Calculated properties

TaVSe5 (I4mm, no. 107), 4 GPa / GGA-PBEsol / volumetric strain -9.230 %
cubic K3Bi / GGA-PBEsol / calculated smallest valence-to-conduction band gap at the same k-point 0.260 eV
TaMo2 (I4/mmm, no. 139), at the lattice parameters of WMo2 / GGA-PBEsol / DOS within ~0.2 eV of EF 0.420 states/eV per atom
MgSn5O6 (Cm, no. 8) / PBE+D3(BJ) / V/N 17.2 Å^3/atom
AgBiSe2 (P3m1, no. 156) / HSE06@PBE / calculated smallest valence-to-conduction band gap at the same k-point 1.841 eV
ordered Mg0.75Zn0.25Te (P-43m, no. 215) / LDA / V/N 31.1 Å^3/atom
YPb3 (Pm-3m, no. 221) / vdW-DF-cx (remark: doubtful) / avg. Fermi velocity vF 6.437 10⁵ m/s
ordered PdSe0.5Te0.5, isolated sheet, at the lattice parameters of Ni2SeTe / HSE (remark: doubtful: this k-mesh is coarse for a metal) / WF 5.18 eV
Mg3SSeTe (Imm2, no. 44) / MACE-MPA-0 (machine-learned potential) (remark: without LO-TO splitting) / highest Γ-point phonon frequency 313 1/cm
SnCSi2O8 (P3, no. 143) / GGA-PBEsol / calculated band gap 2.58 eV
Lu4Ti3O12 (R-3, no. 148), -3% (0001) biaxial strain / GGA-PBEsol (remark: doubtful) / CBM effective mass 1.87 m_e
NiCu (C2/m, no. 12) / GGA-PBEsol / DOS within ~0.2 eV of EF 1.104 states/eV per atom / avg. Fermi velocity vF 2.367 10⁵ m/s / degree of spin polarisation around EF -51.31 % / largest on-site spin moment 0.283 Bohr magnetons
CrFeB8 (P2/m, no. 10) / MACE-MPA-0 (machine-learned potential) / V/N 7.3 Å^3/atom
TiO2 (P42/nmc, no. 137), at the lattice parameters of HfO2 / HSE / calculated smallest valence-to-conduction band gap at the same k-point 3.606 eV; vs lab value: unstrained TiO2 (anatase, I41/amd): smallest direct gap 3.98 eV (experiment quoted from earlier work)
Li2CdSb (Fm-3m, no. 225) / r²SCAN (remark: doubtful) / DOS within ~0.2 eV of EF 0.255 states/eV per atom / avg. Fermi velocity vF 10.06 10⁵ m/s
WNbS4 (P21/m), at 6 GPa / PBE+D3(BJ) / lattice parameter a 5.609 Å / unit cell dimension b 3.194 Å / cell length c 11.33 Å / volumetric mass density 6.705 g/cm3 / nearest-neighbor distance averaged over all atoms 2.415 Å / avg. NN distance at the Nb site (8 neighbors) 2.628 Å